First-principles data

## ordered AlP0.5As0.5 (space group F-43m), on the lattice of Ga2PAs
r²SCAN results
theoretical lowest direct bandgap: 1.739 eV

## La2CrO6 (space group I-42m), -1% biaxial strain in the (001) plane
GGA-PBE results
theoretical lowest direct bandgap: 2.484 eV
experimental value: unstrained La2CrO6 (C2/c): band gap = 2.39 eV (powder, diffuse reflectance absorption edge)

## ZrTiO4 (space group P-4m2), at 6 GPa
HSE results
theoretical lowest direct bandgap: 3.992 eV
experimental value: ZrTiO4 (alloy, Pbcn) at ambient pressure: band gap = 3.65 eV (diffuse reflectance at room temperature)

## α-CsCl (space group Pm-3m)
GW (G0W0 from PBE) results
theoretical lowest direct bandgap: 7.494 eV
experimental value: band gap = 8.3 eV

## SiSn (space group P63mc)
GW (G0W0 from PBE) results
theoretical lowest direct bandgap: 0.571 eV

## LaH2F (space group P4/mmm)
HSE06@PBE results
theoretical lowest direct bandgap: 3.318 eV

## HfSn2GeO8 (space group Cm)
vdW-DF2 results
theoretical lowest direct bandgap: 1.124 eV

## NaCl-type barium sulfide, on the lattice of BaSe
GGA-PBEsol results
theoretical lowest direct bandgap: 2.299 eV
experimental value: unstrained BaS (NaCl type, Fm-3m): smallest direct gap = 3.94 eV (single crystal, 2 K, direct gap at X point)

## ordered AlP0.25As0.75 (space group Amm2)
HSEsol results
theoretical lowest direct bandgap: 2.058 eV

## CdMgSSe (space group Pmm2)
HSE results
theoretical lowest direct bandgap: 2.711 eV

## YLuAl2O6 (space group I-42m)
r²SCAN results
theoretical lowest direct bandgap: 4.354 eV

## Mo4S6TeSe, sheet, -1.5% biaxial strain in its plane
GGA-PBE results
theoretical lowest direct bandgap: 1.654 eV

## Ag3Cu3N2 (space group P-4m2), +1.5% uniaxial strain along [110], other dimensions held
GGA-PBE results
theoretical lowest direct bandgap: 0.618 eV

## ordered Mg0.75Hg0.25O (space group Cmmm), -1.5% biaxial strain in the (100) plane
HSE06@PBE results
theoretical lowest direct bandgap: 2.507 eV

## HfSF2 (space group P4/mmm)
WC results
theoretical lowest direct bandgap: 1.600 eV

## rocksalt cesium fluoride
r²SCAN results
theoretical lowest direct bandgap: 6.202 eV

## SnSiO4 (space group P-6m2)
HSE results
theoretical lowest direct bandgap: 4.715 eV

## Ti2Pt2SiGe (space group P-4m2), -0.8% biaxial strain in the (001) plane
GGA-PBE results
theoretical lowest direct bandgap: 0.847 eV

## Ge2ZrSnO6 (space group Amm2)
GGA-PBEsol results
theoretical lowest direct bandgap: 1.593 eV

## In3GaP2As2 (space group P3m1)
PBE0 results
theoretical lowest direct bandgap: 1.319 eV

## KBiHf2O6 (space group Pmm2)
HSE06@PBE results
theoretical lowest direct bandgap: 4.910 eV

## Ge5Si (space group Imm2), -3% uniaxial strain along [100]
r²SCAN results
theoretical lowest direct bandgap: 0.754 eV

## Pb2TiHfO6 (space group P4/mmm)
rSCAN results
theoretical lowest direct bandgap: 1.969 eV

## Al3As2Sb (space group Imm2), +1.6% uniaxial strain along [100]
r²SCAN+rVV10 results
theoretical lowest direct bandgap: 1.384 eV

## LiLaW2Se8 (space group I-4)
HSE06@PBE results
theoretical lowest direct bandgap: 1.180 eV

## ordered Mg0.5Zn0.5O (space group P3m1), +1.6% uniaxial strain along [0001]
HSE06@PBE results
theoretical lowest direct bandgap: 3.250 eV
experimental value: Mg0.5Zn0.5O (alloy, P63mc): band gap = 4.5 eV (film)

## Sn3Ge3Si6N16 (space group P1), -2.25% biaxial strain in the (010) plane
HSE06@PBE results
theoretical lowest direct bandgap: 4.225 eV

## InAlS3 (space group R-3c)
HSE06@PBE results
theoretical lowest direct bandgap: 2.294 eV

## HfZr2TiO8 (space group C222), +1.6% uniaxial strain along [001], other dimensions held
GGA-PBEsol results
theoretical lowest direct bandgap: 2.958 eV

## Ba2HfPbO6 (space group P4/mmm), +2.4% uniaxial strain along [001]
HSE results
theoretical lowest direct bandgap: 1.697 eV

## 1T-SnSSe
B3PW91 results
theoretical lowest direct bandgap: 2.278 eV

## AsS (space group C2/c)
HSE06@PBE results
theoretical lowest direct bandgap: 2.450 eV